{"formula": "GaNi2As(10-1) surface", "sg": "P2_1/c, #14", "case": "NM calculation", "xc": "r2SCAN", "work function [eV]": 4.88}
{"formula": "Pd2BiTe3", "sg": "P-3m1, #164", "xc": "r2SCAN+rVV10", "rigidity modulus [GPa]": 23, "Young's modulus [GPa]": 62}
{"formula": "AlGa3O6", "sg": "P-1, #2", "xc": "HSE06", "ΔHf [eV per atom]": -2.25}
{"formula": "Ba2InTaO6", "sg": "Fm-3m", "xc": "r2SCAN+rVV10", "volume per atom [A^3/atom]": 14.2}
{"formula": "MgCa3O4", "sg": "R-3m, #166", "xc": "diffusion Monte Carlo on cohesion (with LDA's fixed nodes, against r2SCAN)", "diffusion Monte Carlo correction to the cohesive energy [eV per atom]": -0.17}
{"formula": "Ga2TaHf3", "sg": "Fmm2, #42", "xc": "r2SCAN", "bulk modulus K [GPa]": 144}
{"formula": "SrVO3", "sg": "P4/mbm", "case": "double counting: following, kelvin: 600, wavelength: 633", "xc": "r2SCAN+DMFT at 600 K with no U on the anions", "remark": "as a metal, which may be false", "Eg from paramagnetic DMFT optics [eV]": 0.0, "reflectance at a wavelength of 633 nm from dynamical mean-field theory [%]": 6}
{"formula": "Zr2Mo2C3", "sg": "C2/m", "case": "double counting: fixed, bands: pbesol, kelvin: 600", "xc": "PBEsol+DMFT at 600 K with a fixed double counting, paramagnetic", "DMFT spectral gap in the paramagnetic state [eV]": 0.0, "mass enhancement m*/m from DFT+DMFT": 1.08, "linear specific-heat coefficient γ (DMFT, per f.u.) [mJ/(mol K²)]": 8.6, "maximum single-axis long-lived local moment of the paramagnetic phase from DMFT [μ_B]": 0.13, "highest DMFT-calculated instantaneous local moment along the quantization axis [μ_B]": 1.74}
{"formula": "Mo3B2", "sg": "P4/mbm, #127", "xc": "r2SCAN+DMFT at 600 K with a fixed double counting, paramagnetic", "DMFT spectral gap in the paramagnetic state [eV]": 0.0, "mass enhancement m*/m from DFT+DMFT": 1.09, "linear specific-heat coefficient γ (DMFT, per f.u.) [mJ/(mol K²)]": 5.8, "DMFT instantaneous local magnetic moment [μ_B]": 1.712, "long-time local moment from DMFT [μ_B]": 0.07}
{"formula": "Pt3Ta", "sg": "Pm-3m, #221", "case": "NM calculation", "xc": "r2SCAN", "volume per atom [A^3/atom]": 15.7, "experiment": "Pt3Ta (Pmmn): volume 15.39 Å³/atom (diffraction)"}
{"formula": "ScKTe2(10-14) surface", "sg": "R-3m, #166", "xc": "r2SCAN", "surface formation energy [J m-2]": 0.26}
{"formula": "CaSrO2", "sg": "P4/mmm, #123", "xc": "r2SCAN", "ΔHf [eV per atom]": -3.04}
{"formula": "AgHgSbSe2", "sg": "P21/m", "case": "(011) surface", "xc": "r2SCAN+rVV10", "remark": "perhaps lowered by a distortion", "surface formation energy [J m-2]": 0.28}
{"formula": "ZrHfPb2O6", "sg": "Cm, #8", "xc": "HSE06", "calculated band-gap energy [eV]": 3.69}
{"formula": "2H-carborundum(10-10) surface", "sg": "P6_3mc, #186", "xc": "r2SCAN+rVV10", "surface formation energy [J m-2]": 2.83, "experiment": "SiC (phase not stated): mean surface energy 2.8 J/m² (ceramic)"}
{"formula": "Rb2Th2Te5", "sg": "Cmce", "xc": "G₀W₀@HSE06 with spin-orbit coupling", "E_inv (G0W0, negative for inverted bands) [eV]": 0.70, "class margin from G₀W₀ quasiparticle energies [eV]": 0.70}
{"formula": "GaNaH3", "sg": "P2_1/c, #14", "xc": "HSE06", "calculated minimum vertical gap between the valence and conduction bands [eV]": 4.63}
{"formula": "SiAs4Te7", "sg": "P-3m1, #164", "xc": "r2SCAN+rVV10", "magnetic moment per atom [μB/atom]": 0.00}
{"formula": "Fe2LaH6", "sg": "P6/mmm, #191", "xc": "r2SCAN", "crystal density [g/cm3]": 5.41, "formation energy ΔEcp relative to the most competing phases [meV per atom]": -17, "energy of cohesion [eV per atom]": 3.38, "DOS(EF) [per eV per atom]": 0.10}
{"formula": "Ti6CN3", "sg": "P2_1/m, #11", "xc": "r2SCAN", "magnetic moment per atom [μB/atom]": 0.00}
{"formula": "α-trisilicon tetranitride", "xc": "diffusion Monte Carlo on cohesion (with LDA's fixed nodes, against r2SCAN)", "diffusion Monte Carlo correction to the cohesive energy [eV per atom]": 0.08}
{"formula": "ZnZrF6", "sg": "Fm-3m", "xc": "HSE06", "calculated band-gap energy [eV]": 8.69}
{"formula": "SnMn2CaO6", "sg": "R3, #146", "xc": "the RPA on the spins' coupling (on r2SCAN+U's orbitals)", "RPA energy gain of ferromagnetic over antiparallel alignment [meV per magnetic atom]": -19}
{"formula": "Pt3Fe5", "sg": "Cmmm, #65", "xc": "r2SCAN", "bulk modulus K [GPa]": 201}
{"formula": "RuTc", "sg": "P-6m2, #187", "xc": "r2SCAN", "magnetic moment per atom [μB/atom]": 0.00}
{"formula": "MnMgNa2O4", "sg": "P2/m, #10", "xc": "r2SCAN+U", "crystal density [g/cm3]": 3.89, "formation energy ΔEcp relative to the most competing phases [meV per atom]": 0}
{"formula": "AgYBaTe3", "sg": "Cmcm, #63", "xc": "HSE06+D3", "calculated band-gap energy [eV]": 1.20}
{"formula": "Hg3Bi4Sb2", "sg": "P-1", "xc": "r2SCAN+rVV10", "bulk modulus K [GPa]": 26}
{"formula": "Na2SiP2", "sg": "Ibam", "xc": "diffusion Monte Carlo on cohesion (with LDA's fixed nodes)", "diffusion Monte Carlo cohesive energy [eV per atom]": 3.21}
{"formula": "Ca2SrP2", "sg": "P-3m1, #164", "xc": "diffusion Monte Carlo on cohesion (with LDA's fixed nodes, against r2SCAN+rVV10)", "diffusion Monte Carlo correction to the cohesive energy [eV per atom]": -0.32}
{"formula": "SrSeO3 (strontium selenite)", "sg": "P2_1/m, #11", "xc": "r2SCAN", "bulk modulus K [GPa]": 58}
{"formula": "K2NiF4-type ZrBa2S4", "xc": "r2SCAN", "volume per atom [A^3/atom]": 28.1}